DFT results

compound & space group & system & experimental value & method & remark & result \\
\hline
Li2PbGeS4 & I-42m & - & - & BLYP & - & theoretical E$_g$ (direct) 2.17 eV \\
orthorhombic HoCoO$_3$ & - & - & volume 10.27 Å³/atom (diffraction) & HSEsol & - & atomic volume 9.8 Å^3/atom \\
hcp Re & - & - & longitudinal speed of sound 5.3 km/s (polycrystal), transverse speed of sound 2930 m/s (hcp), Debye temperature 416 K (low temperature) & rVV10 & - & longitudinal sound velocity 5.36 km/s; speed of sound (shear) 2.91 km/s; Debye characteristic temperature 388 K \\
La$_2$Ti$_2$O$_7$ & #4 & - & volume 12.65 Å³/atom (diffraction) & vdW-DF3-opt2 & - & atomic volume 12.6 Å^3/atom \\
C15 CaAl$_2$ & #227 & - & bulk modulus 47 GPa & DFT (LDA) & - & K$_0$ 63 GPa \\
KBH4 & P42/nmc & - & KBH4 (Fm-3m): formation enthalpy -54.2 kcal/mol (298 K) & DFT-PBE & - & formation energy -0.40 eV atom⁻¹ \\
scheelite-type LiLuF$_4$ & - & - & - & DFT-PBEsol & - & atomic volume 11.4 Å^3/atom \\
delafossite CuFeO$_2$ & - & - & saturation moment per atom 1.25 μB (delafossite, rhombohedral, powder, in a saturating field, 8 K, pulsed-field magnetization) & LAK & in its own antiferromagnetic order & magnetization M 0.00 μB/atom \\
fct FePt & - & - & FePt (L1_0, P4/mmm): Debye temperature 340 K (correlated Debye model) & r2SCAN0 & - & Debye characteristic temperature 326 K \\
uvarovite (Ca$_3$Cr$_2$Si$_3$O$_{12}$) & - & - & - & HSE06+D3 & - & theoretical E$_g$ (direct) 5.47 eV \\
spinel FeV$_2$O$_4$ & - & - & volume 10.79 Å³/atom (diffraction) & HSEsol & - & atomic volume 10.5 Å^3/atom \\
tarapacaite (K$_2$CrO$_4$) & - & - & - & DFT-r2SCAN & - & cohesive energy 4.51 eV atom⁻¹ \\
Cs$_3$Bi$_2$I$_6$Cl$_3$ & #164 & on the r2SCAN+rVV10 structure & optical gap 2.07 eV & G0W0 and the Bethe-Salpeter equation, for the lowest exciton, which may be dark or indirect & - & theoretical optical band gap 3.19 eV \\
B2 TmZn & - & - & C44 52.2 GPa (300 K) & r2SCAN+rVV10 & - & elastic stiffness coefficient c$_{33}$ 111 GPa; elastic stiffness coefficient c$_{44}$ 58.7 GPa; elastic stiffness coefficient c$_{66}$ 58.7 GPa \\
LiCaAlF$_6$ (LiCAF) & - & - & Young's modulus 110 GPa (single crystal) & revPBE+D3 & - & aggregate shear modulus 36.4 GPa; isotropic Young's modulus 92.2 GPa; isotropic Poisson ratio ν 0.268; elastic stiffness coefficient c$_{11}$ 113 GPa; elastic stiffness coefficient c$_{12}$ 40.1 GPa; elastic stiffness coefficient c$_{13}$ 47.2 GPa \\
KV$_4$O$_{10}$ & #63 & - & - & RPBE & it relaxed far from the starting structure; in its own antiferromagnetic order & magnetization M 0.00 μB/atom \\
bcc Li & - & - & bulk modulus 11.6 GPa (300 K) & DFT-r2SCAN & - & K$_0$ 13 GPa \\
YAG (Y$_3$Al$_5$O$_{12}$) & #230 & - & highest zone-centre phonon 857 cm⁻¹ (garnet, powder, 300 K, Raman spectroscopy) & HSE06+D3 & without LO-TO splitting & maximum zone-center phonon frequency (no LO-TO splitting) 892 cm-1 \\
lacunar spinel GaV$_4$S$_8$ & #216 & - & a = 9.661 Å (diffraction) & revPBE+D3 & - & cell parameter a 9.460 Å \\
NdPt2 & Fd-3m & - & formation enthalpy -293.8 kJ/mol, or -1.015 eV/atom (powder, direct synthesis calorimetry) & HSE06, corrected for spin-orbit coupling & - & formation energy -1.14 eV atom⁻¹ \\
BiTeI & P3m1 & - & formation enthalpy -82.58 kJ/mol (298 K, EMF data of Aliev and Babanly 2008) & RPBE & it relaxed far from the starting structure & formation energy -0.40 eV atom⁻¹ \\
ZB GaAs & - & on the r2SCAN structure & cohesive energy 3.38 eV per atom & RPA & - & cohesive energy 3.21 eV atom⁻¹ \\
delta-CsPbI$_3$ & - & - & formation enthalpy -538.9 kJ/mol, or -1.117 eV/atom (solution calorimetry in DMSO) & r2SCAN+D3 & - & formation energy -1.20 eV atom⁻¹ \\
TlBiTe2 & R-3m & - & - & AM05 & - & formation energy -0.28 eV atom⁻¹ \\